Calculated properties

According to DFT (LDA), rock-salt ZrC (Fm-3m) has a volume of 12.5 Å³ per atom. Measurements on it find a volume of 12.98 Å³/atom (298 K, diffraction).
According to DFT (r2SCAN), a neutral Mn vacancy in VMnGa8 (Pm-3m) (Mn-rich) has a formation energy of 3.17 eV.
According to DFT (r2SCAN), the (102) surface plane of tetragonal GaInAg2Te4 (I-4) has a surface energy of 0.32 J/m².
At the DFT (r2SCAN) level, tetragonal SnNi2Sc2 (P4/mbm) shows a bulk modulus of 112 GPa.
According to DFT (r2SCAN), cubic TcHf3Sr24O32 (Pm-3m) has a shear modulus of 58 GPa and a Young's modulus of 145 GPa.
At the RPBE level, trigonal Ti6CO2 (P-31m) shows an adsorption energy of H by RPBE of -0.97 eV.
According to r2SCAN+rVV10, orthorhombic Sn2AgTe3 (Immm) has an energy of the cheapest swap of two unlike atoms of 0.23 eV.
According to hybrid DFT (HSE06), orthorhombic PdK2S2 (Immm) has a calculated band gap of 2.24 eV.
At the DFT (r2SCAN) level, the (111) surface plane of monoclinic NbCrCaSrO6 (Pc) shows a surface energy of 1.48 J/m².
According to DFT (r2SCAN), monoclinic CsC4O3N2H4Br (P2_1/c) has a magnetic moment of 0.00 μB per atom.
According to DFT (r2SCAN), Ba16Zr3Ti12WO48 (R3m) (remark: the magnetic order is undecided) has a largest atomic moment of 0.44 μB and a magnetisation of 0.02 T.
According to the study of doping limits (r2SCAN+rVV10, against HSE06's band edges), zinc-blende cadmium(II) telluride (F-43m) has a p-type doping limit above the valence-band top of -0.25 eV, a n-type doping limit below the conduction-band bottom of -0.28 eV and a higher doping limit of -0.25 eV.